{"formula": "GaPdRhTi", "sg": "I4̄m2", "case": "neutral titanium-on-gallium antisite defect, 32-atom supercell", "xc": "AM05", "remark": "doubtful: the average over energy may be far from the value at the Fermi level itself, and can even change the other way", "near-Fermi-level density of states (DOS, window half-width ≈ 0.4 eV) [states/eV per atom]": 0.598}
{"formula": "GaCoFeHf", "sg": "F4̄3m", "xc": "DFT-LDA", "near-Fermi-level density of states (DOS, window half-width ≈ 0.4 eV) [states/eV per atom]": 0.529}
{"formula": "Al₄CuNi₃", "sg": "Im3̄m", "xc": "GGA-PBEsol", "near-Fermi-level density of states (DOS, window half-width ≈ 0.4 eV) [states/eV per atom]": 0.345}
{"formula": "Co₂MoNbTa₂", "sg": "Fmm2", "xc": "optPBE-vdW", "near-Fermi-level density of states (DOS, window half-width ≈ 0.4 eV) [states/eV per atom]": 0.971}
{"formula": "La2CoNiN", "sg": "P4/mmm", "case": "neutral Co-on-La antisite, 30-atom cell", "xc": "r2SCAN meta-GGA", "near-Fermi-level density of states (DOS, window half-width ≈ 0.4 eV) [states/eV per atom]": 0.643, "spin polarisation near the Fermi level [%]": -15.18, "total spin moment per cell [Bohr magnetons]": 7.311, "largest single-site spin moment (m_max) [Bohr magnetons]": 2.025}
{"formula": "L21 AlCo₂Ti", "xc": "GGA-PBEsol", "near-Fermi-level density of states (DOS, window half-width ≈ 0.4 eV) [states/eV per atom]": 0.580, "spin polarisation near the Fermi level [%]": 38.28, "largest single-site spin moment (m_max) [Bohr magnetons]": 0.567, "expt.": "ordered moment 0.35 μB (for Co)"}
{"formula": "VTi₆Sb₂", "sg": "P6̄2m", "case": "tin replacing antimony, site fraction 1/6", "xc": "r2SCAN meta-GGA", "near-Fermi-level density of states (DOS, window half-width ≈ 0.4 eV) [states/eV per atom]": 0.964}
{"formula": "Sn₈Cu₅Au₃", "sg": "P3m1", "case": "neutral vacant tin site (site 6 of 8), 48-atom supercell", "xc": "GGA-PBEsol", "near-Fermi-level density of states (DOS, window half-width ≈ 0.4 eV) [states/eV per atom]": 0.352}
{"formula": "ZrNi2Cu3", "sg": "Cmmm", "xc": "GGA-PBEsol", "near-Fermi-level density of states (DOS, window half-width ≈ 0.4 eV) [states/eV per atom]": 0.619}
{"formula": "Ag2AuIn", "sg": "Fm-3m", "xc": "HSE06 hybrid DFT", "near-Fermi-level density of states (DOS, window half-width ≈ 0.4 eV) [states/eV per atom]": 0.225}
{"formula": "La₆As₂SeS₃", "sg": "C2/m", "xc": "r2SCAN+SOC", "near-Fermi-level density of states (DOS, window half-width ≈ 0.4 eV) [states/eV per atom]": 0.453}
{"formula": "GeSbTe₃", "case": "selenium replacing antimony in a sheet, site fraction 1/8", "xc": "r2SCAN meta-GGA", "near-Fermi-level density of states (DOS, window half-width ≈ 0.4 eV) [states/eV per atom]": 0.431}